Q: What does SCAN give for beta-PbO<sub>2</sub> (uniaxial [110] strain of +1.6%)?
A: The theoretical band gap E<sub>g</sub> is 0.00 eV.
When unstrained PbO2 (β, P42/mnm) is measured, the optical gap is 1.7 eV.

Task: estimate the LDA result for WPCl (P-6m2) (P = 0.5 GPa).
Answer: average volume per atom 16.3 A^3/atom

Q: What does PBEsol give for the lanthanum silver oxide LaAgO<sub>3</sub> (R-3c) (initialized in the R3c phase)?
A: The ΔE<sub>f</sub> is -1.76 eV per atom.

Q: What does PBE give for akimotoite (MgSiO<sub>3</sub>) (ε<sub>biax</sub> = -2% in the (0001) plane)?
A: The m<sub>e</sub>* is 0.40 m_0.

Q: What does MACE-MPA-0 (machine-learned potential) give for the zirconium germanide ZrGe<sub>2</sub> (Cmcm)?
A: The average volume per atom is 18.2 A^3/atom.
In the lab, it shows a volume of 17.78 Å³/atom (diffraction).

Q: What does PBE give for the magnesium nickel oxide MgNi<sub>2</sub>O<sub>4</sub> (Fddd) (remark: not the ground state)?
A: The magnetic moment per atom is 0.00 μB/atom.

Task: estimate the PBE result for Ta2O5 (Pmmn).
Answer: energy relative to the Pmm2 phase -43.75 meV atom⁻¹

Task: estimate the PBEsol result for tetragonal perovskite RuSrO<sub>3</sub> (I4/mcm).
Answer: DOS near E<sub>F</sub> (about ±0.2 eV) 0.506 states/eV per atom, electron spin polarization in an energy window around E<sub>F</sub> -22.86 % and maximum local spin moment 0.935 μB
Measurements on RuSrO3 (Pnma) find an ordered moment of 1.4 μB (for Ru, neutron powder diffraction).

Task: estimate the SevenNet-l3i5 (machine-learned potential) result for Sn<sub>2</sub>Cs<sub>2</sub>Cl<sub>3</sub>Br<sub>3</sub> (P4mm).
Answer: average volume per atom 38.3 A^3/atom

Task: estimate the HSE06 result for BaHI (P4/nmm) (shear strain of +3.38% between the [100] and [001] directions).
Answer: theoretical E<sub>g</sub> (direct) 3.809 eV

Task: estimate the HSE06@PBE result for the yttrium cadmium selenide Y<sub>2</sub>CdSe<sub>4</sub> (Fd-3m) (lattice fixed to that of Y<sub>2</sub>ZnSe<sub>4</sub>).
Answer: theoretical band gap E<sub>g</sub> 1.39 eV

Task: estimate the PBE result for AlIn3As4 (P-43m).
Answer: a 6.068 Å, density ρ 4.989 g/cm^3 and mean nearest-neighbor separation 2.570 Å

Q: What does SevenNet-0 (machine-learned potential) give for tau-boride Co<sub>21</sub>Zr<sub>2</sub>B<sub>6</sub>?
A: The average volume per atom is 10.2 A^3/atom.
Experimentally, it has a volume of 10.26 Å³/atom (diffraction).

Task: estimate the HSE06@PBE result for hexagonal La2O3 (P-3m1) (+1.5% biaxial strain in the (10-10) plane, other dimensions held).
Answer: theoretical band gap E<sub>g</sub> 5.73 eV
Experiment gives unstrained La2O3 (P-3m1) a band gap of 5.7 eV.

Q: What does PBE give for Mn<sub>7</sub>Ni<sub>6</sub>Ga<sub>13</sub> intermetallic (R-3m)?
A: The average volume per atom is 13.6 A^3/atom.

Task: estimate the PBE result for GaTa intermetallic (Cmmm) (uniaxial [010] strain of +3%).
Answer: average volume per atom 17.0 A^3/atom

Q: What does vdW-DF-cx give for LiSnBi (F-43m)?
A: The average volume per atom is 31.9 A^3/atom.

Q: What does PBE give for BeSc2P2Se (P-6m2) (remark: doubtful: the cell is unstable against strain in DFT)?
A: The elastic constant C<sub>11</sub> is 87.83 GPa, the elastic constant C<sub>12</sub> is 39.82 GPa, the elastic constant C<sub>13</sub> is 46.11 GPa, the elastic constant C<sub>33</sub> is 160.2 GPa and the elastic constant C<sub>44</sub> is -18.24 GPa.

Task: estimate the PET-MAD-S 1.6 (machine-learned potential) result for WAsO<sub>5</sub> (Pnma).
Answer: minimum optical phonon frequency ω<sub>min</sub> at the Γ point (imaginary modes negative) -61.85 cm^-1

Q: What does PBE give for MnFeAs (P4/nmm)?
A: The DOS near E<sub>F</sub> (about ±0.4 eV) is 0.753 states/eV per atom and the maximum local spin moment is 3.200 μB.
In experiments on it, the ordered moment is 3.6 μB (Cu2Sb type, for Mn, M(II) site, mainly Mn).

Q: What does r²SCAN give for the ruthenium palladium nickel silicide RuPd<sub>2</sub>NiSi<sub>4</sub> (Pm) (uniaxial [100] strain of +2.4%)?
A: The DOS near E<sub>F</sub> (about ±0.2 eV) is 0.211 states/eV per atom.

Task: estimate the r²SCAN result for the indium gallium aluminum arsenide InGa<sub>2</sub>Al<sub>2</sub>As<sub>5</sub> (R3m).
Answer: ΔE<sub>f</sub> -0.49 eV per atom

Task: estimate the PBEsol result for Al<sub>2</sub>Cu intermetallic (P-3m1).
Answer: average volume per atom 14.3 A^3/atom
As measured, Al2Cu (I4/mcm) has a volume of 14.96 Å³/atom (diffraction).

Task: estimate the SevenNet-0+D3(BJ) (machine-learned potential) result for AsF<sub>5</sub> (I4/m) (ε<sub>biax</sub> = -0.8% in the (001) plane).
Answer: average volume per atom 13.7 A^3/atom
Experimentally, unstrained AsF5 (P63/mmc) has a volume of 15.42 Å³/atom (diffraction).